Computed values

Pb2FeMoO6 (I4/m) by MACE-MPA-0 (machine-learned potential) (remark: without LO-TO splitting) → highest optical phonon frequency at Γ 639 cm⁻¹
InGa2BP4 (#160), using the InGa2BAs4 cell parameters by r2SCAN → nearest-neighbor distance averaged over all atoms 2.325 Å, mean distance between the P site and its first-shell neighbors 2.404 Å
Al2B4As3PSb2 (#8), +3% axial strain in the [010] direction by r2SCANh+SOC → calculated electronic band gap 0.93 eV
C4H2N4S4 (#15), under 6 GPa pressure by LDA → volume per atom 10.8 Å³ per atom [expt.: C4H2N4S4 (C2/c) at ambient pressure: volume 15.05 Å³/atom (291 K, diffraction)]